DFT results

CsCl-type ScPt, (2 1 1) facet; r²SCAN; WF 3.42 eV
MgSeO3 [R-3], (0001) facet; r2SCAN+rVV10; semilocal ionization energy 5.82 eV; CBM depth below vacuum (semi-local functional) 1.26 eV
ZnTe doped to 10^18.2 cm⁻³ with phosphorus, grown at 250 °C in 10^−1 bar of hydrogen with the anion chemical potential a fraction 0.23 of the way from the anion-poor to the anion-rich limit, and subsequently annealed at 250 °C; r2SCAN (remark: an upper limit); log10 of the compensating charge concentration in cm⁻³ 12
RbIO3 [R3m]; r²SCAN; Fröhlich electron–LO-phonon coupling constant α for the conduction band 2.97; large electron polaron binding energy 94.4 meV; Fröhlich αh 4.26; hole Fröhlich polaron binding energy E_pol 139.3 meV; high-frequency dielectric constant ε∞ used in the polaron model 3.32; static dielectric constant ε0 in the Fröhlich polaron model 7.5
Zn2P2S6 [C2/m]; r2SCAN+rVV10; cell volume per atom 19.8 Å^3/atom
δ-NiIn [Pm-3m]; r2SCAN+rVV10; E_f -0.14 eV atom⁻¹ [expt.: NiIn (P6/mmm): formation enthalpy = -47.3 kJ/mol (at 298 K)]
Rb2GeTeO6 [R3]; r2SCAN with spin-orbit coupling; VBM spin splitting (r2SCAN) 2 meV; conduction-band-edge spin splitting calculated with r²SCAN 0.000 meV; r2SCAN Rashba coefficient αR at the CBM 0.00 eV Å; valley splitting Δv of the valence band edge at the r²SCAN level 2 meV
ZrGe [Pnma]; r²SCAN; ρ_calc 7.23 g/cm³; energy above the convex hull of competing phases -27 meV atom⁻¹; cohesive energy per atom 5.66 eV atom⁻¹; Fermi-level density of states 0.17 per eV per atom
CaAuAs [P6_3/mmc]; PBE; cell volume per atom 22.9 Å^3/atom
Pt/Co3/Re1/Pd1 at −2% strain; PBEsol; strain energy E_strain of the magnet/cap stack 1.95 J m-2
YAgPb [P-62m]; r²SCAN; ρ_calc 9.08 g/cm³; energy above the convex hull of competing phases 19 meV atom⁻¹; cohesive energy per atom 3.77 eV atom⁻¹; Fermi-level density of states 0.13 per eV per atom
NiPdO4 [P2/m]; HSE06; theoretical minimum direct band gap 2.50 eV
CuAlSiTe4 [I-4]; r2SCAN+rVV10; energy above the convex hull of competing phases 2 meV atom⁻¹; cohesive energy per atom 3.51 eV atom⁻¹
La2CoPd [Amm2]; r²SCAN; magnetic moment per atom 0.00 μB per atom
pyrochlore Cd2Nb2O7; r2SCAN+rVV10; E_f -2.39 eV atom⁻¹
ordered Na0.25Li0.75H [Cmmm]; r²SCAN; hydrogenic donor binding energy 35.15 meV; effective Bohr radius of a hydrogenic donor 12.3 Å; effective static dielectric constant seen by a point charge 16.3